DFT results

- Ba3Mn2S6 [I4/mmm, no. 139], AFM, alternating (110) planes: DFT-PBEsol magnetic moment 0.00 μB per atom
- CrMoN2 [P4/mmm, no. 123], at 3 GPa: DFT-r2SCAN (remark: doubtful) magnetic moment 0.35 μB per atom
- HfMn2O8Te [Cmmm, no. 65], AFM, alternating (001) planes: mBEEF magnetic moment 0.00 μB per atom
- Co2Ru5 [C2/m, no. 12], 120-degree spiral spin configuration: AM05 magnetic moment 0.00 μB per atom
- Al2CCr5N2 [R-3m, no. 166], ferromagnetic configuration: GAM magnetic moment 0.73 μB per atom
- Al5CoCu2NiRu [Amm2, no. 38], under uniaxial strain of -3.6% in the [001] direction, other dimensions fixed: DFT-r2SCAN magnetic moment 0.04 μB per atom
- VPt3 [P63/mmc], spins ferromagnetic: WC magnetic moment 0.22 μB per atom; vs measured: VPt3 (Cu3Au type, Pm-3m): saturation moment per atom 0.0253 μB (atomically ordered)
- F6FeRb [R-3m, no. 166], ↑↑↓ spin order: WC magnetic moment 0.12 μB per atom
- Fe3GeO4 [I-42m, no. 121], at 6 GPa: DFT-r2SCAN (remark: not the ground state) magnetic moment 1.50 μB per atom
- CrMnAs2 [Pmn21], +1% biaxial strain in the (100) plane, other dimensions held: HSEsol (remark: doubtful: it relaxed to a cell whose proportions differ from the given one's by over 8%) magnetic moment 1.75 μB per atom
- Bi2FeNaO6 [R3, no. 146]: v2-sregTM magnetic moment 0.50 μB per atom
- ClHoS [Pmmn, no. 59], ε_[001] = +1.5%, uniaxial: EV93 magnetic moment 1.33 μB per atom
- IrCo3 [Imm2], +1.6% biaxial strain in the (001) plane, other dimensions held: DFT-r2SCAN magnetic moment 1.48 μB per atom
- Cl6RhSr [R-3m, no. 166]: BEEF-vdW magnetic moment 0.12 μB per atom
- Cr2O6Te [P42/mnm, no. 136], AFM, alternating (100) planes: DFT-r2SCAN magnetic moment 0.00 μB per atom
- Sr2CoPd3Zn4 [P-4m2]: MS-PBEl magnetic moment 0.16 μB per atom
- Fe4Co3Mn [Pmmm]: r2SCAN+SOC magnetic moment 2.37 μB per atom
- MnPd8 [I4/mmm, no. 139], AFM, alternating (001) planes: HSE12s magnetic moment 0.00 μB per atom
- Au3Mn2Pt3 [Pmmm, no. 47]: vdW-DF-cx magnetic moment 1.15 μB per atom
- Ba2CuOsO6 [I4/m], -3% biaxial strain in the (001) plane: DFT-PBEsol magnetic moment 0.11 μB per atom
- NbMnNi2 [I4/mmm], spins parallel: rVV10 magnetic moment 0.58 μB per atom
- elemental iron [Fm-3m, no. 225], under uniaxial strain of +1.5% in the [111] direction, other dimensions fixed: PBEsol+SOC (remark: doubtful) magnetic moment 0.46 μB per atom; vs measured: unstrained Fe (Im-3m): saturation moment per atom 2.2 μB (bulk)
- Na3O4Pu [Fmmm, no. 69], biaxial ε∥ = +3.6%, (001) plane: PBE0 magnetic moment 0.38 μB per atom
- FeNd2NiO6 [P4/mmm, no. 123]: DFT-PBEsol magnetic moment 0.98 μB per atom
- FeRh2S4 [P-1, no. 2], under uniaxial strain of +2% in the [001] direction, other dimensions fixed: DFT-HSE06 magnetic moment 0.00 μB per atom
- Co3Mn [P4/mmm, no. 123]: rVV10+SOC magnetic moment 1.84 μB per atom; vs measured: Co0.75Mn0.25 (alloy, Fm-3m): saturation moment per atom 0.5 μB (magnetisation)
- BiMn2Na3O6 [C2, no. 5], biaxial ε∥ = +0.75%, (001) plane: DD-r2SCANH magnetic moment 0.00 μB per atom
- CaFe2Si2 [I4/mmm, no. 139], at 2 GPa: SCAN magnetic moment 0.79 μB per atom
- Mn2O6TiZn [R3, no. 146]: rMS-RPBEl magnetic moment 0.20 μB per atom
- CaCoIrLa [Amm2, no. 38]: vdW-DF-cx magnetic moment 0.16 μB per atom
- CuFe2IO6 [R3]: DFT-HSE06 (remark: not the ground state) magnetic moment 1.00 μB per atom
- LaMnOTe2 [C2/m, no. 12]: DFT-r2SCAN magnetic moment 0.83 μB per atom